- Cr2NiB2 (Immm): HSEsol theoretical band gap 0.00 eV
- Ba2CoZnO2S2 (P3m1, #156), +3.6% isotropic strain within the (0001) plane: HSEsol theoretical band gap 2.66 eV
- Co2IrNi3Ga2 (P-4m2): LDA theoretical band gap 0.00 eV
- CrTiF5 (Immm, #71): r²SCAN theoretical band gap 0.00 eV
- Ge6SnSi3C6 (Pm, #6): LDA theoretical band gap 0.32 eV
- In2Al2PAs3 (Cmm2), +1.5% biaxial strain in the (001) plane: PBEsol theoretical band gap 0.78 eV
- In (Im-3m, #229): HSE06 theoretical band gap 0.00 eV [measured: In (I4/mmm): band gap 0 eV (a metal, no gap)]
- MgTaRu2 (Fm-3m): MN12-SX theoretical band gap 0.00 eV
- WGe2 (I4/mmm, #139), +2.4% isotropic strain within the (110) plane: HSE12s theoretical band gap 0.00 eV
- CoAsO4 (Pnc2, #30): PBE0 theoretical band gap 4.11 eV
- LaScAl2O6 (P-3m1, #164): HSE06 theoretical band gap 5.22 eV
- Ga3Al2P4As (R3m, #160): HSE06 theoretical band gap 1.94 eV
- C8H32B6CrO2 (P21/c, #14), external pressure of 3 GPa: r²SCAN+SOC (remark: not the ground state; doubtful: the run may have ended in a false, metastable or unconverged electronic or spin state) theoretical band gap 1.71 eV
- BaSr3Ca4Bi4S2 (Amm2, #38): HSE06 theoretical band gap 1.24 eV
- NdAlSi2 (P-3m1, #164), +2.4% biaxial strain parallel to (0001), zero out-of-plane strain: r²SCAN (remark: doubtful: the cell isn't fully relaxed) theoretical band gap 0.00 eV
- HfSnS3Te (P3m1, #156): HSE06 theoretical band gap 0.00 eV